Calculated properties

Sc₂IrCu (space group Fm3̄m, #225), +2.4% biaxial strain parallel to (110) by PBEsol -> lowest optical phonon frequency at Γ (imaginary shown as negative) 84.28 cm⁻¹
NbAu₂ (space group I4/mmm, #139) by MACE-MPA-0 (machine-learned potential) (remark: doubtful: the cell is unstable against strain in DFT) -> elastic constant C11 162.8 GPa, elastic constant C12 193.5 GPa, elastic constant C13 157.2 GPa, elastic constant C33 292.2 GPa, elastic constant C44 62.83 GPa
VPdS₂ (space group R3̄m, #166) by r2SCAN -> average volume per atom 16.0 Å3/atom
Pb₈Si₇C (space group R3m, #160) by optPBE-vdW (remark: doubtful: it includes the strain energy of another functional's geometry) -> ΔE_f 0.62 eV per atom
K₂O (potassium oxide) (space group Pnma, #62) by HSE06+BSE -> refractive index at λ = 589 nm from the Bethe–Salpeter equation 1.974
Ca₃SbIBr₂ (space group P4/mmm, #123) by r2SCAN+D3(BJ)+SOC -> orientationally averaged effective hole mass (harmonic average) 0.310 m_0
CuGa₃P₂S₂ (space group P4̄m2, #115) by r2SCAN+D3(BJ)-ATM -> ΔE_f -0.63 eV per atom
MgZnO₂ (space group R3m, #160), P = 2 GPa by LDA -> theoretical minimum direct band gap 1.696 eV [observed: MgZnO2 (alloy, P63mc): band gap = 4.5 eV (film)]
LiGaO₂ (lithium gallate) (space group I4̄2d, #122) by BLYP (remark: doubtful: it includes the strain energy of another functional's geometry) -> ΔE_f -2.10 eV per atom
HfZrTiS₆ (space group Cm, #8), uniaxial strain ε = +1.2% along [010] by DD-RSH-CAM -> theoretical minimum direct band gap 1.588 eV
FePdNi (space group I4mm) by r2SCAN -> density of electronic states g(E) within roughly 0.2 eV on either side of the Fermi level 0.689 states/eV per atom, average v_F 4.396 10⁵ m/s, spin polarization near E_F -57.40 %, Hill-averaged shear modulus G_H 66.70 GPa, E_VRH 178.9 GPa, elastic constant C11 285.4 GPa
VTi₃C₄ (space group Cmmm, #65) by PBEsol -> K_0 283 GPa